compound; symmetry; system; functional; remark; result; lab value
TiSbTe; Immm; -; r2SCAN+SOC; doubtful: it includes the strain energy of another functional's geometry; E_f -0.6 eV per atom; -
Sc₂C₃N₆; R32; -; PET-OMAD-S (machine-learned potential); -; atomic volume 13 Å³/atom; -
Sn₃FeCa (100) surface; I4mm; 7.1 Å film; HSE06 hybrid DFT; doubtful: it includes the strain energy of another functional's geometry; surface energy per unit area 0.4 J m-2; -
Y₂PTe; R3m; La replacing Y (La_Y) (3-fold site), 1 in 14; r2SCAN meta-GGA; -; substitution energy E_sub 0.1 eV; -
Bi₅As₃Se₁₂; Pm; -; DFT-LDA; doubtful: it includes the strain energy of another functional's geometry; E_f -0.2 eV per atom; -
Co₂BaB₂; I4/mmm; -; DFT (PBEsol); -; electronic DOS in a window of about ±0.4 eV centered on the Fermi energy 0.415 states/eV per atom; -
AgMg₂O₆I; R3; neutral Ag vacancy defect (Vac_Ag), 40-atom cell; r2SCAN meta-GGA; doubtful; computed max. energy gap near E_F 1.548 eV; -
Pb6S5; C2/m; (110) surface, 17.6 Å film; DFT-LDA; -; electronic DOS in a window of about ±0.2 eV centered on the Fermi energy 0.268 states/eV per atom; -
Ni₂TbB₂C (100) surface; I4/mmm; 7.0 Å film; HSE06 hybrid DFT; doubtful: it includes the strain energy of another functional's geometry; surface energy per unit area 2.3 J m-2; -
Al₂In₄P₃Sb₂As; R3; -; r2SCAN meta-GGA; -; "ρ_calc 4.726 g cm⁻³; nearest-neighbor distance averaged over all atoms 2.555 Å; a-axis lattice constant 7.312 Å; cell length c 21.05 Å; mean bond length at the As site for 4-fold coordination 2.578 Å; mean bond length at the Sb site for 4-fold coordination 2.726 Å"; -
Zn₃Zr (0001) surface; P6₃/mmc; 8.6 Å film; DFT-LDA; -; computed band gap 0.0 eV; -
K2FeRuO6; R3m; -; HSE06 hybrid DFT; doubtful; computed band gap 1.4 eV; -
ordered Hf₀.₅Zr₀.₅SeTe; P3m1; Sc replacing Zr (Sc_Zr) (site 1 of 2), 1 in 6; r2SCAN+D3(BJ); -; substitution energy E_sub -0.2 eV; -
AlGeTe₃; -; Ga replacing Ge (Ga_Ge) in a sheet, 1 in 4; r2SCAN meta-GGA; -; "a-axis lattice constant 4.060 Å; b 6.917 Å; separation of the outermost nuclei along the surface normal 8.108 Å; doped-site bond distance d_avg, averaged over the 6 nearest neighbours 2.866 Å; change in the in-plane area per atom 0.159 %"; -
La2PdNi3As4; P-4m2; -; HISS; -; electronic DOS in a window of about ±0.4 eV centered on the Fermi energy 0.319 states/eV per atom; -
ordered La₄AlSbSe₁.₅S₀.₅; C2/m; -; HSE06 hybrid DFT; -; computed band gap 0.0 eV; -
FeNi4Al; C2/m; -; EAM (force field); -; atomic volume 12 Å³/atom; -
Rh₃Ti₂; -; (001) thin film, about 8 Å thick; HISS; -; computed band gap 0.0 eV; -
Sn₃Sb₄; C2/m; Bi replacing Sn (Bi_Sn) (site 1 of 3), 1 in 18; optB88-vdW; doubtful: it includes the strain energy of another functional's geometry; substitution energy E_sub 0.2 eV; -
CuZrSiP; P4/nmm; -; r2SCAN meta-GGA; -; computed band gap 0.0 eV; -
In₃CuPd₄; P4/mmm; Pt replacing Pd (Pt_Pd) (8-fold site), 1 in 16; DFT (PBEsol); -; electronic DOS in a window of about ±0.4 eV centered on the Fermi energy 0.335 states/eV per atom; -
AlTa₄Si; I422; Mo replacing Ta (Mo_Ta), 1 in 16; r2SCAN meta-GGA; -; electronic DOS in a window of about ±0.4 eV centered on the Fermi energy 0.586 states/eV per atom; -
Ag3PSe4; P-43n; -; HSE06 hybrid DFT; -; "computed max. energy gap near E_F 0.971 eV; computed energy gap between occupied and unoccupied states 0.971 eV"; -
LaCO (010) surface; C2/m; 4.0 Å film; DFT-LDA; -; computed smallest direct gap 3.646 eV; -
Al₂Ag₂Sr (100) surface; I4/mmm; 6.5 Å film; HSE06 hybrid DFT; -; computed band gap 0.0 eV; -
BiIr₂Ca₅; Fmmm; neutral Ir vacancy defect (Vac_Ir), 32-atom cell; r2SCAN meta-GGA; doubtful: the result may have an error that comes from the set-up or the analysis; mean radial displacement of the defect's first coordination shell (positive outward) -0.003 Å; -
Ta₅S₈; -; 2D form; vdW-DF-cx; -; computed energy gap between occupied and unoccupied states 0.000 eV; -
Cu₂AgCo₃; P3m1; -; EAM (force field); -; "elastic constant C44 38.92 GPa; Voigt-Reuss-Hill Poisson ratio ν_VRH 0.358; polycrystalline P-wave velocity 4.686 km s⁻¹; v_t (polycrystal) 2.205 km s⁻¹; Debye temperature (elastic) 317.9 K"; -
Ag₂GeS₃; Cc; -; HSE06 hybrid DFT; -; "computed max. energy gap near E_F 1.570 eV; computed energy gap between occupied and unoccupied states 1.570 eV"; Ag2GeS3 (Cmc21): band gap = 2.04 eV (powder, UV-vis diffuse reflectance)
CrB-type YSi; -; Zr replacing Y (Zr_Y), 1 in 16; r2SCAN+SOC; doubtful: it includes the strain energy of another functional's geometry; substitution energy E_sub 0.3 eV; -
CoB (110) surface; Pnma; 5.2 Å film; r2SCAN meta-GGA; doubtful: it includes the strain energy of another functional's geometry; surface energy per unit area 2.9 J m-2; -
HfSeH₂; R3m; neutral H vacancy defect (Vac_H) (site 2 of 2), 32-atom cell, from the pure elements; PET-OMat-S (machine-learned potential); -; energy of formation 0.4 eV; -